{"compound": "zero-dimensional perovskite Cs4PbBr6", "space_group": "R-3c", "method": "DFT-r2SCAN", "average volume per atom [Å3/atom]": 43.8, "experiment": "volume = 42.84 Å³/atom (diffraction)"}
{"compound": "ZnSO4·7H2O", "space_group": "P212121", "method": "r2SCAN0", "theoretical E_gap [eV]": 7.96}
{"compound": "Cs2Ag2TiS4", "space_group": "P42/mcm", "method": "DFT (LDA)", "formation energy per atom [eV/atom]": -1.08}
{"compound": "GdScS3", "space_group": "Pnma", "method": "vdW-DF2", "theoretical minimum direct energy gap [eV]": 0.97, "experiment": "band gap = 2.1 eV (optical band gap)"}
{"compound": "L12 ScAl3", "space_group": "Pm-3m", "method": "HSE06+D3", "compression modulus [GPa]": 103, "experiment": "bulk modulus = 91.5 GPa (L12 ordered cubic, 298 K)"}
{"compound": "Cs2CdGe3Se8", "space_group": "P212121", "method": "optB86b-vdW", "formation energy per atom [eV/atom]": -0.63}
{"compound": "CaZnOS", "space_group": "P63mc", "method": "LAK", "formation energy per atom [eV/atom]": -2.13}
{"compound": "α-KHF2", "space_group": "I4/mcm", "method": "revPBE", "remark": "the highest polar mode's", "long-wavelength transverse optical (TO) phonon frequency [1/cm]": 1344}
{"compound": "Mo3Sb7", "space_group": "Im-3m", "method": "r2SCAN+rVV10", "μ_spin(Mo) [Bohr magnetons]": 0.00}
{"compound": "Pb7Bi4Se13", "space_group": "C2/m", "method": "r2SCAN-L", "theoretical minimum direct energy gap [eV]": 0.84, "experiment": "band gap = 0.29 eV (monoclinic)"}
{"compound": "EuB6", "space_group": "Pm-3m", "method": "BLYP", "elastic constant C33 [GPa]": 413, "elastic constant C44 [GPa]": 65.6, "elastic constant C66 [GPa]": 65.6, "experiment": "C44 = 60 GPa (single crystal, 200 K, ultrasonic)"}
{"compound": "RuO2", "space_group": "Pa-3", "method": "B3LYP", "a-axis lattice constant [angstrom]": 4.902, "experiment": "a = 4.859 Å (time-of-flight neutron powder diffraction)"}
{"compound": "V5Ge3", "space_group": "I4/mcm", "method": "optB88-vdW", "formation energy per atom [eV/atom]": -0.33, "experiment": "formation enthalpy = -331.8 kJ/mol (tetragonal, 298 K)"}
{"compound": "hübnerite (MnWO4)", "method": "HSEsol", "a-axis lattice constant [angstrom]": 4.778, "lattice parameter b [angstrom]": 5.717, "c-axis lattice parameter [angstrom]": 4.945, "β angle [degrees]": 91.09, "experiment": "a = 4.824, b = 5.75, c = 4.99 Å (on the paper's own axes)"}
{"compound": "rock-salt CoO", "space_group": "Fm-3m", "method": "r2SCAN+D3", "remark": "D3 may have made this false", "μ_spin(Co) [Bohr magnetons]": 2.52, "experiment": "ordered moment = 3.864 μB (for Co, 100 K, neutron powder diffraction)"}
{"compound": "rock-salt PbSe", "method": "r2SCAN+D4", "static dielectric constant ε0": 259.0, "experiment": "static permittivity = 206 (NaCl type, 300 K)"}
{"compound": "gamma-Ge3N4", "method": "r2SCANh", "compression modulus [GPa]": 261, "experiment": "bulk modulus = 254 GPa (room-temperature compression curve)"}
{"compound": "Heusler Ru2TiSi", "method": "revTPSS", "average volume per atom [Å3/atom]": 13.1}
{"compound": "rock-salt NbC", "space_group": "Fm-3m", "method": "AM05", "remark": "the same as without the splitting, since it is a metal in AM05", "highest vibrational frequency at Γ including longitudinal-transverse optical splitting [1/cm]": 545}
{"compound": "L21 Ru2MnGa", "method": "revTPSS", "a-axis lattice constant [angstrom]": 5.918, "experiment": "a = 5.992 Å (L21, 298 K)"}
{"compound": "CeRh3", "space_group": "Pm-3m", "method": "rev-vdW-DF2", "average volume per atom [Å3/atom]": 16.4, "experiment": "volume = 16.28 Å³/atom (diffraction)"}
{"compound": "Ba4Ga4SnSe12", "space_group": "P-421c", "method": "revPBE", "average volume per atom [Å3/atom]": 31.5, "experiment": "volume = 28.69 Å³/atom (153 K, diffraction)"}
{"compound": "NaCl-type ThS", "method": "DFT-PBEsol", "formation energy per atom [eV/atom]": -1.95, "experiment": "formation enthalpy = -94.5 kcal/mol (single crystal, 298 K)"}
{"compound": "alpha′-NaV2O5", "method": "r2SCAN+U", "a-axis lattice constant [angstrom]": 3.592, "lattice parameter b [angstrom]": 11.261, "c-axis lattice parameter [angstrom]": 4.811, "experiment": "a = 3.61, b = 11.311, c = 4.8 Å (295 K, diffraction, on the paper's own axes)"}
{"compound": "rutile MgF2", "space_group": "P42/mnm", "method": "rev-vdW-DF2", "elastic constant C33 [GPa]": 195, "elastic constant C44 [GPa]": 52.8, "elastic constant C66 [GPa]": 93.2, "experiment": "C33 = 201 GPa (single crystal), C44 = 56.5 GPa (single crystal), C66 = 96 GPa (single crystal)"}
{"compound": "Heusler Ni2HfAl", "method": "BLYP", "total magnetic moment per atom [Bohr magnetons per atom]": 0.00}
{"compound": "chalcopyrite CuGaSe2", "space_group": "I-42d", "method": "DFT-PBE", "elastic constant C33 [GPa]": 84.1, "elastic constant C44 [GPa]": 39.1, "elastic constant C66 [GPa]": 39.6}
{"compound": "Sr(N3)2", "space_group": "Fddd", "method": "RPBE", "average volume per atom [Å3/atom]": 16.7}
{"compound": "Ni3Si", "space_group": "Pm-3m", "method": "r2SCAN0", "formation energy per atom [eV/atom]": -0.27, "experiment": "formation enthalpy = -149 kJ/mol (298 K)"}
{"compound": "orthoferrite YbFeO3", "space_group": "Pnma", "method": "PBE0", "static dielectric constant ε0": 28.5}
{"compound": "Tl4CdI6", "space_group": "P4/mnc", "system": "on the r2SCAN+rVV10 structure", "method": "DD-r2SCANH with spin-orbit coupling", "theoretical minimum direct energy gap [eV]": 2.73, "experiment": "band gap = 2.8 eV"}
{"compound": "C14 Laves phase NbFe2", "method": "optB86b-vdW", "average volume per atom [Å3/atom]": 12.6}